Computed values

When intermetallic Ti2Ni3 in Cmcm is calculated with GGA-PBEsol, the ΔEf is -0.44 eV per atom. When Au2Ni2In2BiSb in Pm is calculated with PET-OMat-S (machine-learned potential), the cell volume per atom is 21.2 Å^3/atom. We ran r²SCAN on RuPdNi2B2 in Fmm2 (-2.4% biaxial strain in the (010) plane) and found that its unit cell dimension a is 4.384 Å, its unit cell dimension b is 7.502 Å, its c-axis length is 7.179 Å, its crystallographic density Dx is 9.748 g cm⁻³, its average nearest-neighbor distance ⟨dNN⟩ is 2.185 Å and its distance from palladium to the closest atom in its first coordination shell is 2.272 Å. When Ca3GeO5 in P-43m is calculated with AM05, the ΔEf is -2.60 eV per atom. When intermetallic Pt4CoCu5 in C2/m is calculated with BEEF-vdW, the average DOS within approximately ±0.2 eV of the Fermi level is 0.740 states/eV per atom, the spin polarization ratio near the Fermi energy is -42.44 % and the maximum atom-resolved spin moment is 1.986 μ_B. When Ga3Al5PAs7 in Pm (uniaxial strain ∥ [001]: +1.6%, transverse dimensions constant) is calculated with GGA-PBEsol, the directional harmonic mean hole mass ⟨1/mh*⟩⁻¹ is 0.188 m_0, the elastic strain energy is 2.424 meV/atom and the tension-positive uniaxial stress is 2.217 GPa. We ran r²SCAN on V2MoO8 in C2/m (at 4 GPa) and found that its cell volume per atom is 12.2 Å^3/atom. When V2MoO8 (Cmm2) at ambient pressure is measured, the volume is 13.18 Å³/atom (diffraction). When silver sodium chloride (AgNa2Cl3) in P-3m1 is calculated with PET-OMAD-S (machine-learned potential), the shear modulus (VRH average) is 12.73 GPa, the Young's modulus (Voigt–Reuss–Hill average) is 33.46 GPa, the elastic stiffness c11 is 46.82 GPa, the elastic stiffness c12 is 21.06 GPa, the elastic stiffness c13 is 23.23 GPa and the elastic stiffness c33 is 41.30 GPa. When TiTa3Si2C6 in P3m1 is calculated with r²SCAN+rVV10, the average DOS within approximately ±0.4 eV of the Fermi level is 0.235 states/eV per atom. We ran r²SCAN on Ga4SeTe5 in Imm2 (on the lattice of Sb4SeTe5) and found that its calculated band gap is 0.00 eV. When La2Cu2O5 in Pbam (+0.8% biaxial strain in the (100) plane) is calculated with HSE, the average DOS within approximately ±0.4 eV of the Fermi level is 0.173 states/eV per atom, the elastic strain energy is 0.748 meV/atom and the average in-plane normal stress (+ tensile, − compressive) is 1.269 GPa. We ran r²SCAN+rVV10 on Fe3Co3Pd4 in P3m1 and found that its average DOS within approximately ±0.2 eV of the Fermi level is 0.824 states/eV per atom, its spin polarization ratio near the Fermi energy is -59.24 % and its maximum atom-resolved spin moment is 3.133 μ_B. When intermetallic RhCoRu2Ni2 in Cm (8 GPa) is calculated with MS-PBEl, the net spin moment is 0.45 μ_B/atom. When C18H14N2S4 in P21/c (+1% (100) biaxial strain, out-of-plane dimension fixed) is calculated with r²SCAN+D3(BJ), the average nearest-neighbor distance ⟨dNN⟩ is 1.250 Å, the distance from sulfur to the closest atom in its first coordination shell is 1.720 Å and the largest S–ligand distance in the first coordination shell is 1.743 Å. When SnPtS3Te in P3m1 (-1.6% uniaxial deformation along [11-20]) is calculated with HSE, the average DOS within approximately ±0.2 eV of the Fermi level is 0.171 states/eV per atom. When α-AgGaO2 in R-3m is calculated with r²SCAN, the unit cell dimension a is 2.984 Å, the c-axis length is 18.63 Å, the crystallographic density Dx is 7.270 g cm⁻³ and the average nearest-neighbor distance ⟨dNN⟩ is 2.020 Å. Experimentally, it has a = 2.989, c = 18.534 Å (3-layer polytype, powder). We ran CHGNet 0.3.0 (machine-learned potential) on scandium nickel indium oxide (Sc2NiInO6) in R3 and found that its cell volume per atom is 11.7 Å^3/atom. We ran r²SCAN on intermetallic Pd3Co in P63/mmc (-0.75% (0001) biaxial strain) and found that its net spin moment is 0.79 μ_B/atom. As measured, unstrained Pd3Co (phase not stated) has a saturation moment per atom of 0.84 μB. We ran GGA-PBEsol on Ca2HgO2I2 in C2/m and found that its directional harmonic mean hole mass ⟨1/mh*⟩⁻¹ is 0.570 m_0. When TiHfN2 in R-3m (at 6 GPa) is calculated with r²SCAN, the relative volume change is -2.051 %. We ran LAK on tungsten oxide (WO3) in P-421m (-2.4% uniaxial deformation along [001]) (remark: doubtful: the cell's symmetry or starting geometry may have kept it from a lower structure) and found that its directional harmonic mean hole mass ⟨1/mh*⟩⁻¹ is 1.673 m_0. We ran r²SCAN on MnCd2Bi3S6 in C2/m (on the lattice of MnCo2Bi3S6) and found that its net spin moment is 0.25 μ_B/atom. When HfV2C2 in R-3m (+3% uniaxial strain along [11-20], other dimensions held) is calculated with r²SCAN, the average nearest-neighbor distance ⟨dNN⟩ is 2.084 Å, the distance from vanadium to the closest atom in its first coordination shell is 2.034 Å and the largest V–ligand distance in the first coordination shell is 2.066 Å. We ran SCAN+rVV10 on Bi2In2Sb2S9 in C2/m and found that its cell volume per atom is 24.4 Å^3/atom. We ran HSE06+D3 on In2Ga2SSe3 in Pm and found that its distance from sulfur to the closest atom in its first coordination shell is 2.375 Å and its largest S–ligand distance in the first coordination shell is 2.553 Å. When intermetallic TiCo2Ni in I-4m2 is calculated with SevenNet-l3i5 (machine-learned potential), the elastic stiffness c44 is 96.15 GPa, the Poisson's ratio from the Hill-averaged bulk and shear moduli is 0.366, the aggregate compressional wave velocity VP is 5.556 km/s, the transverse sound velocity vt of the polycrystalline aggregate is 2.554 km/s and the elastic Debye temperature θD is 378.9 K. We ran r²SCAN on intermetallic Hf5MoCo4 in P4/mmm and found that its unit cell dimension a is 3.196 Å, its c-axis length is 16.03 Å, its crystallographic density Dx is 12.41 g cm⁻³, its average nearest-neighbor distance ⟨dNN⟩ is 2.757 Å, its distance from hafnium to the closest atom in its first coordination shell is 2.729 Å and its largest Hf–ligand distance in the first coordination shell is 3.366 Å. We ran DFT-LDA on potassium iron oxide (KFeO3) in Pm-3m (spin spiral, turn angle 120°) and found that its net spin moment is 0.00 μ_B/atom. When barium copper aluminum sulfide (BaCu2AlS4) in I-42m is calculated with SevenNet-0 (machine-learned potential), the cell volume per atom is 21.5 Å^3/atom. We ran MACE-MPA-0 (machine-learned potential) on AuAg in P21/m and found that its cell volume per atom is 18.0 Å^3/atom. When Al7P2As3Sb2 in Cm is calculated with PET-MAD-S 1.6 (machine-learned potential), the cell volume per atom is 23.9 Å^3/atom. We ran DFT-LDA on cerium nickel silicide (CeNi2Si2) in I4/mmm and found that its average DOS within approximately ±0.2 eV of the Fermi level is 1.137 states/eV per atom.